Cu3Ni2 (Immm), (100) plane strained biaxially by -1%
functional: DFT (PBEsol)
atomic volume: 11 A^3/atom

Mo6NbTa5 (Immm), at 6 GPa
functional: DFT (PBEsol)
atomic volume: 16 A^3/atom

C12H10Cl2HgN2O4 (P-1)
functional: PET-MAD-S 1.6+D3(BJ) (machine-learned potential)
atomic volume: 11 A^3/atom
experiment: volume 11.63 Å³/atom (298 K, diffraction)

RhSn2 (Cmce), +1% axial strain in the [100] direction
functional: HSE12
atomic volume: 20 A^3/atom
experiment: unstrained RhSn2 (I4/mcm): volume 19.37 Å³/atom (diffraction)

IPbSbSe2 (C2/m)
functional: HSE06 hybrid DFT
atomic volume: 33 A^3/atom

C3SiTi8 (R-3m), (10-10) plane strained biaxially by +1.2%
functional: PET-OMat-S (machine-learned potential)
atomic volume: 15 A^3/atom

CGeSi2 (Pmc2_1)
functional: r2SCAN meta-GGA
atomic volume: 15 A^3/atom

Co2Sn3 (C2/m)
functional: PET-OMat-S (machine-learned potential)
atomic volume: 19 A^3/atom

PdSiTi (P4/nmm)
functional: SevenNet-0 (machine-learned potential)
atomic volume: 15 A^3/atom

Hg2Pb3S2Te3 (Cm)
functional: DFT (PBEsol)
atomic volume: 28 A^3/atom

ordered NbAs0.5P0.5 (Cm), +1.5% axial strain in the [001] direction
functional: DFT (PBEsol)
atomic volume: 16 A^3/atom

SSe3Zr5 (Cm)
functional: r2SCAN meta-GGA
atomic volume: 22 A^3/atom